Calculations on the (111) surface of PdSe2 [Pa-3] (7.3 Å film) with GGA-PBE yield a surface energy of 0.6 J m⁻².
Calculations on FeB-type HfSi(100) surface (3.4 Å thick film) with r²SCAN yield a surface energy of 2.6 J m⁻².
With optB88-vdW, we obtain for a sheet of Bi2Sb2SeSTe4 [Cm] (1 layer) (remark: doubtful: it includes the strain energy of another functional's geometry) an E_form of -0.1 eV/atom.
Calculations on Be2SiGeAs4 [I-4] with r²SCAN yield a polycrystalline shear wave velocity of 3.683 km/s and a Debye temperature from elastic constants of 450.3 K.
With GGA-PBE, we obtain for a nanosheet of 1T-PtSe2 (5-layer-thick film) a DOS within ~0.2 eV of E_F of 0.187 states/eV per atom.
With EAM (force field), we obtain for the (0001) surface of hcp Fe [P63/mmc] (5.7 Å film) a surface energy of 2.3 J m⁻². Measurements on Fe (phase not stated) find a mean surface energy of 2.1 J/m² (generally measured just below melting point).
Calculations on an In(Si) center (site 1 of 5) in SnSi5Ge5C [Pm] (1 in every 10 substituted) with r²SCAN yield a substitution energy of -1.0 eV.
Calculations on a nanosheet of W3S5Te with HSE06@PBE (remark: doubtful) yield an EA of 2.9 eV.
Calculations on ScInN2(010) surface [C2/m] (6.5 Å thick film) with r²SCAN yield an EA of 3.9 eV.
Calculations on a nanosheet of Ti2Mo2TeSe7 with revPBE (remark: doubtful: it includes the strain energy of another functional's geometry) yield a ΔE_mix vs. isostructural 2D TiMoSe4 and 2D TiMoTe4 of 4.982 meV per atom.
Calculations on a B(Si) center (site 1 of 3) in SnSi3Ge4 [Cm] (1 in every 12 substituted) with MACE-MPA-0 (machine-learned potential) yield a substitution energy of 1.0 eV.
With GGA-PBEsol, we obtain for Al substituting for C (site 1 of 2) in SiCO4 [P1] (1 in 4) a ⟨d⟩ from the doped site to its 4 NNs of 1.749 angstrom and a change in cell volume per atom of 5.803 %.
With AM05, we obtain for a (010) film of TiSi (about 7 Å thick) a workfunction of 3.7 eV.
Calculations on C49 TiSi2(001) surface (8.9 Å thick film) with r²SCAN yield an avg. NN distance r_NN of 2.462 angstrom, a slab thickness d between the centres of the outermost atoms of 7.366 angstrom and a shortest interatomic contact of 2.345 angstrom.
Calculations on a sheet of Hf2N2ClBr [R3m] (1 layer) with DFT-LDA (remark: doubtful) yield an EA of 4.2 eV.
With PET-OMat-S (machine-learned potential), we obtain for KNa2SbS4 [I-42m] an E_form of -0.8 eV/atom.
With r²SCAN, we obtain for a N(C) center in cubic NbC (6.25% N doping) a DOS within ~0.4 eV of E_F of 0.340 states/eV per atom.
Calculations on SrAl4 [I4/mmm] with r2SCAN+D3(BJ) yield a DOS within ~0.4 eV of E_F of 0.253 states/eV per atom.
Calculations on S substituting for P (site 1 of 4) in In5P4As [R3m] (25% S) with GGA-PBEsol yield a computed E_LUMO − E_HOMO of 0.000 eV.
With DFT-LDA, we obtain for SnSSe(110) surface [Imma] (5.3 Å thick film) a computed smallest valence-to-conduction band gap at the same k-point of 0.949 eV.
Calculations on zinc-blende SiGe(110) surface (H-terminated 9.9 Å slab) with PBE0@PBE yield a computed smallest valence-to-conduction band gap at the same k-point of 2.436 eV.
Calculations on alpha-Ga2O3(0001) surface [R-3c] (9.0 Å thick film) with HSE06@PBE yield an ionization energy of 8.0 eV.
With GGA-PBE, we obtain for BaCa5 [C2/m] a volume of 45 A^3/atom.
Calculations on tetragonal Sr2MgWO6(100) surface (8.3 Å thick film) with r²SCAN yield a surface energy of 1.5 J m⁻².
Calculations on Si substituting for N (site 6 of 6) in InAl5N6 [P3m1] (1 in 24) with PBEsol+D3 yield a computed largest spacing between adjacent energy levels near the Fermi level of 0.431 eV and a computed E_LUMO − E_HOMO of 0.000 eV.
With PBE+D3(BJ), we obtain for Li2GaAlO4(010) surface [C2/m] (5.7 Å thick film) an EA of 3.0 eV.
With GGA-PBE, we obtain for a thin (001)-oriented layer of CoPtNi (~13 Å thick ({0001} of the parent hexagonal lattice)) a unit-cell parameter a of 2.663 angstrom, a b-axis lattice constant of 4.460 angstrom, an avg. NN distance r_NN of 2.534 angstrom and a thickness between the outermost atoms of 10.58 angstrom.
Calculations on Si5C(100) surface [I-4m2] (H-terminated 5.4 Å slab) with GGA-PBE yield an ionization energy of 4.1 eV.
Calculations on a neutral Mo(Te) center (site 1 of 2) in Mo4S5SeTe2 [P3m1] (36 atoms/cell) with rev-vdW-DF2 yield a computed E_LUMO − E_HOMO of 0.000 eV.
With r²SCAN, we obtain for a neutral Va(Pt) center in geversite (PtSb2) (24 atoms/cell) a DOS within ~0.4 eV of E_F of 0.339 states/eV per atom.
With MACE-MPA-0 (machine-learned potential), we obtain for TiCo [Pm-3m] an E_form of -0.4 eV/atom. Measurements on TiCo (Pm-3m) find a formation enthalpy of -82.6 kJ/mol (298 K, direct synthesis calorimetry).
With GGA-PBEsol, we obtain for Cs2PdCl4 [P4/mmm] a unit-cell parameter a of 7.380 angstrom and a lattice constant c of 4.619 angstrom. In experiments on it, a = 7.53, c = 4.65 Å (tetragonal, X-ray diffraction).